Calculated properties

| Formula | Symmetry | Case | Theory | Remark | Result | observed |
|---|---|---|---|---|---|---|
| NbK3Se2Te2 | No. 42 | neutral niobium vacancy defect, 32-atom cell | r2SCAN+D3(BJ) | - | calculated largest energy gap near the Fermi level 0.520 eV; calculated HOMO-LUMO gap 0.520 eV | - |
| Al2NP | No. 26 | arsenic substituting for nitrogen, 1 in 16 | HSE | doubtful: the cell isn't fully relaxed | calculated largest energy gap near the Fermi level 1.429 eV; calculated HOMO-LUMO gap 1.429 eV | - |
| RhK2Rb2O4 | No. 12 | platinum substituting for rhodium, 1 in 4 | r2SCAN0 | doubtful | calculated largest energy gap near the Fermi level 2.208 eV | - |
| In2SrP2 | No. 166 | tin substituting for indium, 1 in 14 | HSE | - | calculated largest energy gap near the Fermi level 0.688 eV; calculated HOMO-LUMO gap 0.000 eV | - |
| kyanite (Al2SiO5) | - | gold substituting for aluminum (site 4 of 4), 1 in 8 | r2SCAN+rVV10 | - | calculated largest energy gap near the Fermi level 2.697 eV; calculated HOMO-LUMO gap 0.609 eV | undoped Al2SiO5 (kyanite, P-1): band gap = 9.4 eV (300 K, normal-incidence specular reflectance) |
| Ga3AlP2Sb2 | Amm2 | neutral Li interstitial, 32-atom cell | HSE | - | calculated largest energy gap near the Fermi level 0.816 eV; calculated HOMO-LUMO gap 0.000 eV | - |
| Al4Ga2InN7 | No. 160 | neutral aluminum vacancy defect (site 3 of 4), 42-atom cell | mBEEF | doubtful: the moment doesn't fit the electron count, so bands are partly filled on this k-mesh | calculated largest energy gap near the Fermi level 1.173 eV; calculated HOMO-LUMO gap 0.000 eV | - |
| SnSi7C8 | C2 | B substituting for C (site 1 of 4), 1 in 24 | r²SCAN | - | calculated largest energy gap near the Fermi level 1.407 eV; calculated HOMO-LUMO gap 0.000 eV | - |
| AlCa3Na3P4 | No. 186 | silicon substituting for phosphorus (4-fold site), 1 in 16 | HSE | - | calculated largest energy gap near the Fermi level 1.248 eV; calculated HOMO-LUMO gap 0.000 eV; net spin magnetization integrated over the cell 1 μ_B; highest spin moment of any atom 0.184 μ_B | - |
| Zn18Mg3S9P2Te10 | No. 8 | close pair | optPBE-vdW | - | calculated largest energy gap near the Fermi level 1.017 eV; calculated HOMO-LUMO gap 0.000 eV | - |
| Cd5MgSeTe5 | No. 6 | - | GGA-PBEsol | - | calculated largest energy gap near the Fermi level 0.702 eV; calculated HOMO-LUMO gap 0.702 eV | - |
| Mo2SSe2Te | No. 31 | - | optB88-vdW | - | calculated largest energy gap near the Fermi level 0.547 eV; calculated HOMO-LUMO gap 0.547 eV | - |
| ordered AlP0.8Sb0.2 | No. 82 | neutral antimony vacancy defect, 40-atom cell | HSE | - | calculated largest energy gap near the Fermi level 0.958 eV; calculated HOMO-LUMO gap 0.730 eV; net spin magnetization integrated over the cell 1 μ_B; highest spin moment of any atom 0.059 μ_B | - |
| Al3Ga2InSb6 | No. 6 | lead substituting for gallium (site 1 of 2), 1 in 8 | SG4 | - | calculated largest energy gap near the Fermi level 0.288 eV; calculated HOMO-LUMO gap 0.000 eV | - |
| stishovite (silicon(IV) oxide) | No. 136 | - | TASK | - | calculated largest energy gap near the Fermi level 7.980 eV; calculated HOMO-LUMO gap 7.980 eV | optical gap = 8.75 eV (single crystal, 290 K, optical absorption threshold) |
| CsTlTe | P3m1 | - | GW (G₀W₀@r2SCAN) | - | calculated largest energy gap near the Fermi level 2.840 eV; calculated HOMO-LUMO gap 2.840 eV | - |